SrPdGa₄ (#63); SOGGA11; formation enthalpy: -0.48 eV/atom
TaTiPtAl₃ (#186); BLYP; formation enthalpy: -0.62 eV/atom
CaC₁₂ (#191), 2D form, 1 monolayer; r2SCAN+D3(BJ); formation enthalpy: -0.07 eV/atom
BaCaSn (#62); DFT-HSE06; formation enthalpy: -0.77 eV/atom
TiPdAu2 (Pmmn); PET-OMat-S (machine-learned potential); formation enthalpy: -0.48 eV/atom
Li₁₂TaBi₃O₁₆ (#160); DFT (LDA) (remark: doubtful: it includes the strain energy of another functional's geometry); formation enthalpy: -2.03 eV/atom
K₂CdGeSe₄ (#121); DFT-r2SCAN; formation enthalpy: -0.96 eV/atom
Ti₅Zn₂Al (#139); WC (remark: doubtful: it includes the strain energy of another functional's geometry); formation enthalpy: -0.26 eV/atom
PbSnSSe (#6); DFT (LDA) (remark: doubtful: it includes the strain energy of another functional's geometry); formation enthalpy: -0.50 eV/atom
PdTa₂Te₆ (#12), 2D form, 1 monolayer; r2SCAN+rVV10; formation enthalpy: -0.29 eV/atom
Sr3Pd7Al2 (R-3m); r2SCAN+SOC; formation enthalpy: -0.78 eV/atom
CdHg₃Mg₂O₆ (#1); MS0 (remark: doubtful: it includes the strain energy of another functional's geometry); formation enthalpy: -1.22 eV/atom
Ti₃RhPt₂ (#123); DFT-PBEsol; formation enthalpy: -0.86 eV/atom
MnFe₄Co₆Ge (#44); DFT-r2SCAN; formation enthalpy: -0.24 eV/atom
ScSiTe₃ (#162); rev-vdW-DF2; formation enthalpy: -0.67 eV/atom
Zr₂V₃Ir (#194); DFT-HSE06 (remark: doubtful: it includes the strain energy of another functional's geometry); formation enthalpy: -0.48 eV/atom
Ca₄Cd₃CuO₈ (#139); MACE-MPA-0 (machine-learned potential); formation enthalpy: -1.85 eV/atom
CsCl₂ (#139); DFT-r2SCAN; formation enthalpy: -1.58 eV/atom
TaSn₂PtSe₈ (#6), 2D form, 1 monolayer; r2SCAN+D3(BJ); formation enthalpy: -0.43 eV/atom
Mg₄Au₃Cu (#166); BLYP (remark: doubtful: it includes the strain energy of another functional's geometry); formation enthalpy: -0.56 eV/atom
Cu₂InGa₃Te₈ (#22); MACE-MPA-0 (machine-learned potential); formation enthalpy: -0.27 eV/atom
CoPt5 (P-62m); DFT-r2SCAN; formation enthalpy: -0.01 eV/atom
Ti3Te2 (I4/mmm), sheet, 1 layer; vdW-DF-cx (remark: doubtful: it includes the strain energy of another functional's geometry); formation enthalpy: -0.50 eV/atom
KIO₃ (potassium iodate) (#31); DFT-r2SCAN (remark: doubtful: two programs disagree under PBEsol); formation enthalpy: -1.10 eV/atom [observed: KIO3 (P1): formation enthalpy -1.039 eV/atom (298 K)]
RuSbP (Pmn21); DFT-r2SCAN (remark: doubtful: it includes the strain energy of another functional's geometry); formation enthalpy: -0.42 eV/atom
åkermanite-type Sr₂CuSi₂O₇; DFT (LDA) (remark: doubtful: it includes the strain energy of another functional's geometry); formation enthalpy: -2.91 eV/atom
V5WRu4 (P4/mmm); DFT-HSE06 (remark: doubtful: it includes the strain energy of another functional's geometry); formation enthalpy: -0.34 eV/atom
V₉W (#11); MACE-MPA-0 (machine-learned potential); formation enthalpy: -0.02 eV/atom
Bi2Se3 (P21/m); DFT-HSE06; formation enthalpy: -0.39 eV/atom [observed: Bi2Se3 (R-3m): formation enthalpy -139.6 kJ/mol (powder, 298 K, EMF of concentration cells)]
Rb₂ThPbS₄ (#10); MS1 (remark: doubtful: it includes the strain energy of another functional's geometry); formation enthalpy: -1.47 eV/atom
low-temperature orthorhombic sodium cyanide (#59); MS1 (remark: doubtful: it includes the strain energy of another functional's geometry); formation enthalpy: -0.28 eV/atom [observed: NaCN (III): formation enthalpy -21.46 kcal/mol]
TiTa₂Ru₅Al₂ (#123); DFT-r2SCAN; formation enthalpy: -0.71 eV/atom